Calculated properties

compound & symmetry & theory & remark & result & observed \\
\hline
Al$_3$P$_2$Sb & Imm2, No. 44 & DFT-r2SCAN & - & polycrystalline shear modulus in the Voigt-Reuss-Hill approximation 44.43 GPa; E$_{VRH}$ 111.7 GPa; Poisson's ratio (Hill) 0.257; theoretical Vickers hardness (H$_v$, empirical model) 6.709 GPa; polycrystalline longitudinal elastic wave velocity v$_l$ 6.553 km s⁻¹ & - \\
Ta$_2$W & I4/mmm, No. 139 & PET-OMAD-S (machine-learned potential) & - & polycrystalline shear modulus in the Voigt-Reuss-Hill approximation 55.03 GPa; E$_{VRH}$ 151.4 GPa; elastic stiffness constant C$_{11}$ 284.2 GPa; elastic stiffness constant C$_{12}$ 171.4 GPa; elastic stiffness constant C$_{13}$ 161.3 GPa; elastic stiffness constant C$_{33}$ 275.9 GPa & - \\
ScWN$_3$ & P2$_1$/m, No. 11 & DFT-r2SCAN & - & polycrystalline shear modulus in the Voigt-Reuss-Hill approximation 61.78 GPa; E$_{VRH}$ 161.9 GPa; Poisson's ratio (Hill) 0.311; polycrystalline longitudinal elastic wave velocity v$_l$ 5.889 km s⁻¹; aggregate shear-wave velocity V$_S$ 3.087 km s⁻¹; Debye temperature derived from elastic moduli 427.8 K & - \\
Cs$_2$RbWBr$_6$ & Fm$\bar{3}$m, No. 225 & PET-MAD-S 1.6 (machine-learned potential) & - & polycrystalline shear modulus in the Voigt-Reuss-Hill approximation 6.62 GPa; E$_{VRH}$ 17.59 GPa; elastic stiffness constant C$_{11}$ 45.57 GPa; elastic stiffness constant C$_{12}$ 2.96 GPa; elastic stiffness constant C$_{44}$ 2.18 GPa; Poisson's ratio (Hill) 0.329 & - \\
CaAs$_2$O$_6$ & P$\bar{3}$1m, No. 162 & DFT-r2SCAN & - & polycrystalline shear modulus in the Voigt-Reuss-Hill approximation 73.60 GPa; E$_{VRH}$ 187.0 GPa; elastic stiffness constant C$_{11}$ 330.9 GPa; elastic stiffness constant C$_{12}$ 127.7 GPa; elastic stiffness constant C$_{13}$ 61.24 GPa & - \\
BeSiP$_2$ & Pna2$_1$, No. 33 & SevenNet-0 (machine-learned potential) & - & polycrystalline shear modulus in the Voigt-Reuss-Hill approximation 30.10 GPa; E$_{VRH}$ 81.04 GPa; Poisson's ratio (Hill) 0.346; polycrystalline longitudinal elastic wave velocity v$_l$ 7.234 km s⁻¹; aggregate shear-wave velocity V$_S$ 3.509 km s⁻¹; Debye temperature derived from elastic moduli 458.2 K & - \\
InGa$_4$AlN$_6$ & P3m1, No. 156 & PET-MAD-S 1.6 (machine-learned potential) & - & polycrystalline shear modulus in the Voigt-Reuss-Hill approximation 97.64 GPa; E$_{VRH}$ 248.6 GPa; elastic stiffness constant C$_{11}$ 324.4 GPa; elastic stiffness constant C$_{12}$ 122.5 GPa; elastic stiffness constant C$_{13}$ 94.17 GPa; elastic stiffness constant C$_{33}$ 372.9 GPa & - \\
Li$_2$BaCdSb$_2$ & C2/m, No. 12 & AM05 & doubtful: the cell is unstable against strain in DFT & polycrystalline shear modulus in the Voigt-Reuss-Hill approximation 20.03 GPa; E$_{VRH}$ 49.89 GPa; Poisson's ratio (Hill) 0.245; polycrystalline longitudinal elastic wave velocity v$_l$ 3.295 km s⁻¹; aggregate shear-wave velocity V$_S$ 1.914 km s⁻¹; Debye temperature derived from elastic moduli 214.3 K & - \\
PtGaGe & F$\bar{4}$3m, No. 216 & PET-OMat-S (machine-learned potential) & - & polycrystalline shear modulus in the Voigt-Reuss-Hill approximation 20.65 GPa; E$_{VRH}$ 58.32 GPa; elastic stiffness constant C$_{11}$ 132.9 GPa; elastic stiffness constant C$_{12}$ 99.26 GPa; elastic stiffness constant C$_{44}$ 23.66 GPa; Poisson's ratio (Hill) 0.412 & - \\
CaBi$_2$S$_4$ & Cmcm, No. 63 & DFT-PBEsol & - & polycrystalline shear modulus in the Voigt-Reuss-Hill approximation 25.07 GPa; E$_{VRH}$ 66.33 GPa; Poisson's ratio (Hill) 0.323; polycrystalline longitudinal elastic wave velocity v$_l$ 4.114 km s⁻¹; aggregate shear-wave velocity V$_S$ 2.104 km s⁻¹ & - \\
MgCd$_4$ZnS$_6$ & P3m1, No. 156 & PET-MAD-S 1.6 (machine-learned potential) & - & polycrystalline shear modulus in the Voigt-Reuss-Hill approximation 17.77 GPa; E$_{VRH}$ 48.62 GPa; elastic stiffness constant C$_{11}$ 84.19 GPa; elastic stiffness constant C$_{12}$ 50.71 GPa; elastic stiffness constant C$_{13}$ 45.39 GPa; elastic stiffness constant C$_{33}$ 102.6 GPa & - \\
Ru2AgCu3 & Amm2 & PET-OMat-S (machine-learned potential) & - & polycrystalline shear modulus in the Voigt-Reuss-Hill approximation 30.77 GPa; E$_{VRH}$ 86.98 GPa; Poisson's ratio (Hill) 0.413; polycrystalline longitudinal elastic wave velocity v$_l$ 4.543 km s⁻¹; aggregate shear-wave velocity V$_S$ 1.748 km s⁻¹; Debye temperature derived from elastic moduli 246.3 K & - \\
La$_2$NSeF & C2/m, No. 12 & DFT-PBEsol & - & polycrystalline shear modulus in the Voigt-Reuss-Hill approximation 30.32 GPa; E$_{VRH}$ 78.40 GPa; Poisson's ratio (Hill) 0.293; polycrystalline longitudinal elastic wave velocity v$_l$ 4.141 km s⁻¹; aggregate shear-wave velocity V$_S$ 2.241 km s⁻¹; Debye temperature derived from elastic moduli 268.0 K & - \\
HfTa$_2$Nb$_3$C$_6$ & P4/mmm, No. 123 & PET-MAD-S 1.6 (machine-learned potential) & - & polycrystalline shear modulus in the Voigt-Reuss-Hill approximation 155.6 GPa; E$_{VRH}$ 385.8 GPa; elastic stiffness constant C$_{11}$ 451.9 GPa; elastic stiffness constant C$_{12}$ 216.2 GPa; elastic stiffness constant C$_{13}$ 75.26 GPa; elastic stiffness constant C$_{33}$ 586.0 GPa & - \\
PbRuTeO$_6$ & P312, No. 149 & DFT-PBEsol & - & polycrystalline shear modulus in the Voigt-Reuss-Hill approximation 44.42 GPa; E$_{VRH}$ 116.1 GPa; elastic stiffness constant C$_{11}$ 220.5 GPa; elastic stiffness constant C$_{12}$ 114.8 GPa; elastic stiffness constant C$_{13}$ 59.89 GPa; elastic stiffness constant C$_{33}$ 98.73 GPa & - \\
In$_2$GaAlAsSb$_3$ & Cm, No. 8 & DFT-PBEsol & - & polycrystalline shear modulus in the Voigt-Reuss-Hill approximation 26.14 GPa; E$_{VRH}$ 66.79 GPa; maximum phonon frequency at Γ (simulation cell) 317.5 cm^-1; ΔE$_{mix}$ vs. Cm Ga$_3$AlAsSb$_3$ and Cm In$_3$AlAsSb$_3$ -4.439 meV/atom; Poisson's ratio (Hill) 0.278; theoretical Vickers hardness (H$_v$, empirical model) 3.947 GPa & - \\
Ta$_2$GaC & R3m, No. 160 & MACE-MPA-0 (machine-learned potential) & - & polycrystalline shear modulus in the Voigt-Reuss-Hill approximation 105.7 GPa; E$_{VRH}$ 268.5 GPa; elastic stiffness constant C$_{11}$ 336.2 GPa; elastic stiffness constant C$_{12}$ 129.3 GPa; elastic stiffness constant C$_{13}$ 130.3 GPa; elastic stiffness constant C$_{33}$ 306.0 GPa & - \\
Cs$_2$MgBr$_4$ & I4/mmm, No. 139 & PET-OMAD-S (machine-learned potential) & - & polycrystalline shear modulus in the Voigt-Reuss-Hill approximation 7.64 GPa; E$_{VRH}$ 19.95 GPa; elastic stiffness constant C$_{11}$ 33.57 GPa; elastic stiffness constant C$_{12}$ 8.41 GPa; elastic stiffness constant C$_{13}$ 9.37 GPa; elastic stiffness constant C$_{33}$ 32.75 GPa & - \\
Cd$_4$Hg$_2$Se$_2$TeS$_3$ & C2, No. 5 & SevenNet-0+D3(BJ) (machine-learned potential) & - & polycrystalline shear modulus in the Voigt-Reuss-Hill approximation 9.99 GPa; E$_{VRH}$ 28.09 GPa; maximum phonon frequency at Γ (simulation cell) 254.7 cm^-1; ΔE$_{mix}$ vs. Imm2 Cd$_2$HgSeTe$_2$ and Imm2 Cd$_2$HgSeS$_2$ 13.62 meV/atom; Poisson's ratio (Hill) 0.406; polycrystalline longitudinal elastic wave velocity v$_l$ 3.223 km s⁻¹ & - \\
barium antimonate & C2/m, No. 12 & DFT-PBEsol & - & polycrystalline shear modulus in the Voigt-Reuss-Hill approximation 39.62 GPa; E$_{VRH}$ 102.3 GPa; maximum phonon frequency at Γ (simulation cell) 755.5 cm^-1; Poisson's ratio (Hill) 0.291; polycrystalline longitudinal elastic wave velocity v$_l$ 4.965 km s⁻¹; aggregate shear-wave velocity V$_S$ 2.697 km s⁻¹ & - \\
Cs$_2$CdCl$_3$I & I4mm, No. 107 & DFT-PBEsol & - & polycrystalline shear modulus in the Voigt-Reuss-Hill approximation 6.07 GPa; E$_{VRH}$ 16.04 GPa; elastic stiffness constant C$_{11}$ 33.24 GPa; elastic stiffness constant C$_{12}$ 9.92 GPa; elastic stiffness constant C$_{13}$ 7.91 GPa & - \\
TiHfCu$_2$Ge$_4$ & P4mm, No. 99 & PET-OMat-S (machine-learned potential) & - & polycrystalline shear modulus in the Voigt-Reuss-Hill approximation 63.36 GPa; E$_{VRH}$ 159.9 GPa; elastic stiffness constant C$_{11}$ 182.0 GPa; elastic stiffness constant C$_{12}$ 84.09 GPa; elastic stiffness constant C$_{13}$ 79.24 GPa; elastic stiffness constant C$_{33}$ 162.4 GPa & - \\
Ca$_5$As$_5$P$_3$ & Cm, No. 8 & PET-OMAD-S+D3(BJ) (machine-learned potential) & - & polycrystalline shear modulus in the Voigt-Reuss-Hill approximation 38.27 GPa; E$_{VRH}$ 93.50 GPa; maximum phonon frequency at Γ (simulation cell) 463.3 cm^-1; ΔE$_{mix}$ vs. C2/m Ca$_5$P$_8$ and C2/m Ca$_5$As$_8$ -13.29 meV/atom; Poisson's ratio (Hill) 0.222; polycrystalline longitudinal elastic wave velocity v$_l$ 5.290 km s⁻¹ & - \\
TaNb & Cmme & PET-OMat-S (machine-learned potential) & - & polycrystalline shear modulus in the Voigt-Reuss-Hill approximation 17.55 GPa; E$_{VRH}$ 50.97 GPa; Poisson's ratio (Hill) 0.452; polycrystalline longitudinal elastic wave velocity v$_l$ 4.013 km s⁻¹; aggregate shear-wave velocity V$_S$ 1.188 km s⁻¹; Debye temperature derived from elastic moduli 153.0 K & TaNb (alloy, Im-3m): Debye temperature = 260 K (calorimetric, low-temperature specific heat) \\